{"compound": "Zn₄SSe₂Te", "space_group": "C2/m, No. 12", "method": "DFT (r2SCAN)", "volume [Å³ per atom]": 19.6}
{"compound": "SrAlInSnO6", "space_group": "R3", "system": "-1% biaxial strain in the (11-20) plane", "method": "DFT (r2SCAN)", "volume [Å³ per atom]": 14.2}
{"compound": "Cs₃RbAu₂P₂", "space_group": "Pm, No. 6", "system": "+3% biaxial strain in the (001) plane", "method": "PET-MAD-S 1.6 (machine-learned potential)", "volume [Å³ per atom]": 34.9}
{"compound": "Mn3ZnS2Te2", "space_group": "Pm", "method": "MACE-MPA-0 (machine-learned potential)", "remark": "doubtful", "volume [Å³ per atom]": 26.5}
{"compound": "BeHg₃Te₄", "space_group": "P-43m, No. 215", "method": "PET-OMat-S (machine-learned potential)", "volume [Å³ per atom]": 32.8}
{"compound": "TiMoReS₆", "space_group": "Cm, No. 8", "system": "at 1.5 GPa", "method": "r2SCAN+rVV10", "volume [Å³ per atom]": 17.5}
{"compound": "CaMgAl", "space_group": "P4/nmm, No. 129", "system": "at 2 GPa", "method": "DFT (r2SCAN)", "volume [Å³ per atom]": 25.0}
{"compound": "LiZn₂GaS₄", "space_group": "I-42m, No. 121", "system": "at 15 GPa", "method": "MACE-MPA-0 (machine-learned potential)", "volume [Å³ per atom]": 17.1}
{"compound": "La₂IrTe", "space_group": "R-3m, No. 166", "method": "hybrid DFT (HSE06)", "volume [Å³ per atom]": 30.1}
{"compound": "ordered Sn₀.₁₂₅Ge₀.₆₂₅Si₀.₂₅", "space_group": "Amm2, No. 38", "method": "hybrid DFT (HSE06)", "volume [Å³ per atom]": 23.6}
{"compound": "inverse perovskite Sc₃InN", "method": "r2SCAN+D3(BJ)", "volume [Å³ per atom]": 17.4, "lab value": "volume = 17.60 Å³/atom (diffraction)"}
{"compound": "CoPS", "space_group": "Pmn21", "system": "+2% uniaxial strain along [100]", "method": "DFT (r2SCAN)", "volume [Å³ per atom]": 13.6}
{"compound": "TaNb₃V₆Al₂", "space_group": "R3m, No. 160", "method": "PET-OMat-S (machine-learned potential)", "volume [Å³ per atom]": 15.4}
{"compound": "SrYAgSe3", "space_group": "Cmcm", "method": "hybrid DFT (HSE06)", "volume [Å³ per atom]": 25.8}
{"compound": "Ga3AlAs2Sb2", "space_group": "Pmm2", "system": "-0.8% biaxial strain in the (100) plane", "method": "rev-vdW-DF2", "volume [Å³ per atom]": 26.6}
{"compound": "MgSc2Al", "space_group": "Fm-3m", "method": "DFT (r2SCAN)", "volume [Å³ per atom]": 20.8}
{"compound": "ilmenite-type ZnTiO3", "space_group": "R-3", "system": "-1.2% biaxial strain in the (0001) plane", "method": "PET-OMat-S (machine-learned potential)", "volume [Å³ per atom]": 10.6}
{"compound": "HfNbV₂C₄", "space_group": "Pmm2, No. 25", "method": "hybrid DFT (HSE06)", "volume [Å³ per atom]": 10.2}
{"compound": "Ca₂Pt₃Cu", "space_group": "R-3m, No. 166", "method": "DFT (r2SCAN)", "volume [Å³ per atom]": 18.0}
{"compound": "Mg₃SnO", "space_group": "Pm-3m, No. 221", "method": "vdW-DF2", "volume [Å³ per atom]": 17.4}
{"compound": "GaAl₃N₂P₂", "space_group": "Cmm2, No. 35", "method": "r2SCAN+D3(BJ)+SOC", "volume [Å³ per atom]": 14.8}
{"compound": "Ba3SrAsBiO", "space_group": "Imm2", "method": "SevenNet-l3i5 (machine-learned potential)", "volume [Å³ per atom]": 35.3}
{"compound": "CuBC4N4", "space_group": "P-43m", "method": "OFR2", "volume [Å³ per atom]": 15.6}
{"compound": "MgInGaHfO6", "space_group": "R3", "method": "MACE-MPA-0 (machine-learned potential)", "volume [Å³ per atom]": 11.6}